Simulation summary

Formula, Space group, Case, Method, Result, measured
NiAs-type platinum monobismuthide, -, -, "Eliashberg theory (on r2SCAN's linear response, with PBEsol's spin-orbit correction)", "linear specific heat coefficient γel (r2SCAN, incl. any SOC correction) 3.36 mJ/(mol K²); anisotropic Eliashberg Tc with the r2SCAN functional (incl. SOC correction, if any) 1.1 K; λ 0.56; superconducting transition temperature from isotropic Eliashberg theory 1.0 K; clean-limit London penetration depth 38 nm; ξ0 (clean limit, r2SCAN + any SOC correction) 774 nm", "electron–phonon coupling constant = 0.526 (by McMillan's formula from the critical temperature, on a single crystal), superconducting temperature = 1.24 K"
Ni7SbAs2, I4/mmm, -, "Eliashberg theory (on r2SCAN's linear response, with PBEsol's spin-orbit correction)", "linear specific heat coefficient γel (r2SCAN, incl. any SOC correction) 20.15 mJ/(mol K²); anisotropic Eliashberg Tc with the r2SCAN functional (incl. SOC correction, if any) 0.0 K; r2SCAN electron-phonon coupling constant λ including any spin-orbit correction 0.34; isotropic Eliashberg Tc (r2SCAN, SOC-corrected where applicable) 0.0 K; electron–phonon coupling constant times mean square phonon energy 94.4 meV²; ω_log (r2SCAN, with any SOC correction) 12.8 meV", -
DyRu2Si2 (dysprosium ruthenium silicide), "I4/mmm, tetragonal", -, r2SCAN with the coupling to phonons, "linear specific heat coefficient γel (r2SCAN, incl. any SOC correction) 6.21 mJ/(mol K²)", -
Mo2Si (molybdenum silicide), "I4/mcm, tetragonal", -, r2SCAN with the coupling to phonons, "linear specific heat coefficient γel (r2SCAN, incl. any SOC correction) 7.90 mJ/(mol K²)", -
HfZr3N4 (hafnium zirconium nitride), "R-3m, rhombohedral", -, "Eliashberg theory (on r2SCAN's linear response, with PBEsol's spin-orbit correction)", "linear specific heat coefficient γel (r2SCAN, incl. any SOC correction) 10.87 mJ/(mol K²); anisotropic Eliashberg Tc with the r2SCAN functional (incl. SOC correction, if any) 13.4 K; λ 0.85; superconducting transition temperature from isotropic Eliashberg theory 12.8 K; r2SCAN Fermi-surface spread of the superconducting gap Δk, including any spin-orbit correction 45 %; r2SCAN London penetration depth λL in the clean limit, including any SOC correction 34 nm", -
Nb4GaC3, P63/mmc, -, r2SCAN with the coupling to phonons, "linear specific heat coefficient γel (r2SCAN, incl. any SOC correction) 7.55 mJ/(mol K²)", -
NbSi (niobium silicide), "Cmcm, orthorhombic", -, r2SCAN with the coupling to phonons, "linear specific heat coefficient γel (r2SCAN, incl. any SOC correction) 4.49 mJ/(mol K²)", -
TaNbCu2Al2, Amm2, -, "Eliashberg theory (on r2SCAN's linear response, with PBEsol's spin-orbit correction)", "linear specific heat coefficient γel (r2SCAN, incl. any SOC correction) 8.43 mJ/(mol K²); anisotropic Eliashberg Tc with the r2SCAN functional (incl. SOC correction, if any) 0.0 K; r2SCAN electron-phonon coupling constant λ including any spin-orbit correction 0.27; isotropic Eliashberg Tc (r2SCAN, SOC-corrected where applicable) 0.0 K; electron–phonon coupling constant times mean square phonon energy 138.9 meV²; ω_log (r2SCAN, with any SOC correction) 19.4 meV", -
Ru-Rh compound Ru3Rh5, "Pmm2, orthorhombic", -, r2SCAN with the coupling to phonons, "linear specific heat coefficient γel (r2SCAN, incl. any SOC correction) 33.10 mJ/(mol K²)", -
Y3InN2 (yttrium indium nitride), "P63/mmc, hexagonal", -, r2SCAN with the coupling to phonons, "linear specific heat coefficient γel (r2SCAN, incl. any SOC correction) 7.50 mJ/(mol K²)", -
Zr3ZnN (zirconium zinc nitride), "Cmcm, orthorhombic", -, r2SCAN with the coupling to phonons, "linear specific heat coefficient γel (r2SCAN, incl. any SOC correction) 12.39 mJ/(mol K²)", -
Sr-Cu-Ga compound Sr2CuGa, "Amm2, orthorhombic", spin-orbit: if heavy, r2SCAN with the coupling to phonons, "linear specific heat coefficient γel (r2SCAN, incl. any SOC correction) 9.00 mJ/(mol K²)", -
Ti2SiC MAX phase, -, -, r2SCAN with the coupling to phonons, "linear specific heat coefficient γel (r2SCAN, incl. any SOC correction) 4.97 mJ/(mol K²)", -
HfZrN2, R-3m, -, "Eliashberg theory (on r2SCAN's linear response, with PBEsol's spin-orbit correction)", "linear specific heat coefficient γel (r2SCAN, incl. any SOC correction) 5.48 mJ/(mol K²); anisotropic Eliashberg Tc with the r2SCAN functional (incl. SOC correction, if any) 13.5 K; λ 0.874; isotropic Eliashberg Tc (r2SCAN, SOC-corrected where applicable) 12.7 K; r2SCAN Fermi-surface spread of the superconducting gap Δk, including any spin-orbit correction 47 %; r2SCAN London penetration depth λL in the clean limit, including any SOC correction 35 nm", -
tin sesquiselenide, "P-3m1, trigonal", -, "Eliashberg theory (on r2SCAN's linear response, with PBEsol's spin-orbit correction)", "linear specific heat coefficient γel (r2SCAN, incl. any SOC correction) 6.28 mJ/(mol K²); anisotropic Eliashberg Tc with the r2SCAN functional (incl. SOC correction, if any) 2.9 K; λ 0.74; isotropic Eliashberg Tc (r2SCAN, SOC-corrected where applicable) 2.7 K; r2SCAN Fermi-surface spread of the superconducting gap Δk, including any spin-orbit correction 58 %; r2SCAN London penetration depth λL in the clean limit, including any SOC correction 102 nm", -
Y-Mg-Ir compound Y4Mg3Ir2, "P2/m, monoclinic", -, "Eliashberg theory (on r2SCAN's linear response, with PBEsol's spin-orbit correction)", "linear specific heat coefficient γel (r2SCAN, incl. any SOC correction) 21.46 mJ/(mol K²); anisotropic Eliashberg Tc with the r2SCAN functional (incl. SOC correction, if any) 0.4 K; λ 0.44; superconducting transition temperature from isotropic Eliashberg theory 0.4 K; r2SCAN London penetration depth λL in the clean limit, including any SOC correction 79 nm; ξ0 (clean limit, r2SCAN + any SOC correction) 911 nm", -